First-principles data

TmCu2Ge2 [I4/mmm], wavelength: 710, thickness: 10
functional: r2SCAN, from the optical spectrum
Drude plasma frequency: 4.73 eV

Sc3AlSi2 [Cmcm]
functional: r2SCAN, from the optical spectrum
Drude plasma frequency: 3.15 eV

Y3MnCo8 [R-3m]
functional: r2SCAN, from the optical spectrum
Drude plasma frequency: 2.73 eV

L10 CoPt
functional: r2SCAN, from the optical spectrum
Drude plasma frequency: 6.97 eV

MoGeSi [I4mm]
functional: r2SCAN, from the optical spectrum
Drude plasma frequency: 2.17 eV

V2Fe3Si [I41/amd]
functional: r2SCAN, from the optical spectrum
Drude plasma frequency: 2.96 eV

Ti2W2C3 [C2/m]
functional: r2SCAN, from the optical spectrum
Drude plasma frequency: 4.12 eV

fluorite-type CoSi2 [Fm-3m]
functional: r2SCAN, from the optical spectrum
Drude plasma frequency: 6.55 eV
experiment: plasma energy = 5.8 eV (optical)

LiY3Te4 [R-3m]
functional: r2SCAN+rVV10, from the optical spectrum
Drude plasma frequency: 2.92 eV

YNi2B2C [I4/mmm]
functional: r2SCAN, from the optical spectrum
Drude plasma frequency: 4.70 eV
experiment: plasma energy = 4.25 eV (by reflectance and electron energy loss)

Fe4Pt5 [I4/mmm]
functional: r2SCAN, from the optical spectrum
Drude plasma frequency: 5.33 eV

YHfN [P-6m2]
functional: r2SCAN, from the optical spectrum
Drude plasma frequency: 2.57 eV

K2NiF4-type Ba2RuO4 [I4/mmm]
functional: r2SCAN, from the optical spectrum
Drude plasma frequency: 1.23 eV

CaMgBi [I4/mmm]
functional: r2SCAN+rVV10, from the optical spectrum
Drude plasma frequency: 1.95 eV

HoCoSn [Pnma]
functional: r2SCAN, from the optical spectrum
Drude plasma frequency: 1.64 eV

LuNi2O4 [Fd-3m]
functional: r2SCAN, from the optical spectrum
Drude plasma frequency: 1.64 eV

Zr5Al4 [P63/mcm]
functional: r2SCAN, from the optical spectrum
Drude plasma frequency: 2.82 eV

Ba8Ca3Nb5O24 [I4/mmm]
functional: r2SCAN, from the optical spectrum
Drude plasma frequency: 0.67 eV

B1 ScSe
functional: r2SCAN, from the optical spectrum
Drude plasma frequency: 6.01 eV

Mg4Ir7As6 [Im-3m]
functional: r2SCAN, from the optical spectrum
Drude plasma frequency: 2.78 eV

Ba2InPb [Amm2]
functional: r2SCAN+rVV10, from the optical spectrum
Drude plasma frequency: 1.74 eV

ScZr3N [Pm-3m]
functional: r2SCAN, from the optical spectrum
Drude plasma frequency: 3.41 eV

Ta2NbMoTe8 [Pm]
functional: r2SCAN, from the optical spectrum
Drude plasma frequency: 2.50 eV

Sc4Pt3Al16 [P4/mmm]
functional: r2SCAN, from the optical spectrum
Drude plasma frequency: 3.14 eV

Mn3Co4Si [I4/mmm]
functional: r2SCAN, from the optical spectrum
Drude plasma frequency: 2.90 eV

Hf2Se [P63/mmc]
functional: r2SCAN, from the optical spectrum
Drude plasma frequency: 2.23 eV

beta-PdZn [P4/mmm]
functional: r2SCAN, from the optical spectrum
Drude plasma frequency: 7.43 eV

HgPb2Sb2 [R-3m], wavelength: 633, thickness: 10
functional: r2SCAN, from the optical spectrum
Drude plasma frequency: 7.50 eV

La4IrSe3 [R-3m]
functional: r2SCAN+rVV10, from the optical spectrum
Drude plasma frequency: 3.41 eV

FeCoSi [Pnma]
functional: r2SCAN, from the optical spectrum
Drude plasma frequency: 4.88 eV

Pm2SCl2 [R-3m]
functional: r2SCAN, from the optical spectrum
Drude plasma frequency: 3.36 eV

Ta4FeGa [P4/mcc]
functional: r2SCAN, from the optical spectrum
Drude plasma frequency: 1.65 eV